Experimentally, HfSiO4 (I41/amd) has a Young's modulus of 297 GPa (powder, nanoindentation). At the PBEsol level, hafnon (hafnium(IV) silicate) shows a shear modulus (Hill average) of 111.0 GPa, a Young's modulus (Hill average) of 287.7 GPa, an elastic constant C11 of 441.2 GPa, an elastic constant C12 of 73.37 GPa, an elastic constant C13 of 152.9 GPa and an elastic constant C33 of 491.8 GPa. At the PBEsol level, KF3 (R-3m) shows an energy of formation of -1.48 eV/atom. According to PBEsol, orthorhombic GaFe2Y2 (Immm) (in the Y2Ru2Ga lattice) has a net moment of 0.41 μB/atom. According to GAM, tetragonal ZnHgCd2Te4 (P-4m2) (remark: without LO-TO splitting) has a top optical phonon of 149 cm-1. At the r²SCAN level, hexagonal Ni6ZrP4 (P-6m2) shows a phonon-limited resistivity at 300 K of 75.9 μΩ cm. In the lab, LaCrO3 (Pnma) shows a band gap of 3.21 eV (powder). According to PBE0, rhombohedral lanthanum orthochromite (remark: not the ground state) has a computed band gap of 4.41 eV. According to PBEsol, tetragonal GaZn2La3 (P4/mmm) has a bulk modulus of 53 GPa. At the r²SCAN level, rhombohedral Ga2B2P3Sb (R3m) shows a computed smallest direct gap of 0.762 eV. At the r2SCAN+rVV10 level, triclinic Ca2SiGe3O10 (P-1) shows a volume of 10.8 Å³/atom. At the PET-MAD-S 1.6 (machine-learned potential) level, tetragonal MgRbSb (P4/nmm) shows a volume of 33.8 Å³/atom. At the r2SCAN+D3(BJ)-ATM level, rhombohedral In4C3 (R-3m) shows a volume of 16.8 Å³/atom. At the rVV10 level, CSe2 (Pa-3) shows an energy of formation of 0.67 eV/atom. At the optPBE-vdW level, tetragonal GaInCu2 (P4/mmm) shows a volume of 16.5 Å³/atom. At the HSE06 level, trigonal Zn2Co2Ge (P-3m1) (remark: without LO-TO splitting) shows a top optical phonon of 289 cm-1. According to HSE06, Al4P2AsSb (Pmm2) has a highest zone-centre vibration of the computed cell of 407.5 cm⁻¹. According to PBEsol, monoclinic HgNa2SiS3Se (Cm) has a lowest optical phonon at the zone centre (negative if imaginary) of 47.41 cm⁻¹, a mean electronic relative permittivity of 5.805 and a long-wavelength refractive index (mean over directions) of 2.409. According to PBEsol, KLi2As (R3m) has a bulk modulus of 21 GPa. According to SCAN, cubic GaFeGe (F-43m) has an energy of formation of 0.16 eV/atom. At the PBEsol level, BaPtZn2Ga (I4mm) shows a resistivity times mean free path, ρλ (along c) of 22.75 10⁻¹⁶ Ω m². At the PBEsol level, Sc2InN3 (Immm) (+2% uniaxial strain along [100]) shows an energy relative to the unstrained cell of 4.788 meV/atom and a uniaxial stress, positive in tension of 6.692 GPa. According to PBEsol, Ba3SrMg4 (Im-3m) has a longitudinal speed of sound in a polycrystal of 3.212 km/s, a transverse speed of sound in a polycrystal of 1.843 km/s and an elastic Debye temperature of 181.0 K. At the PBEsol level, orthorhombic Al3Ni2Pt2Co4Si (Fmm2) shows a mean distance from Al to its 8 nearest neighbours of 2.390 Å. At the r²SCAN level, cubic ZnBe5 (F-43m) shows a volume of 9.0 Å³/atom. According to OFR2, rhombohedral ZrHfCN (R3m) has a density of states within about 0.2 eV of the Fermi level of 0.241 states/eV per atom and a mean Fermi velocity of 8.494 10⁵ m/s.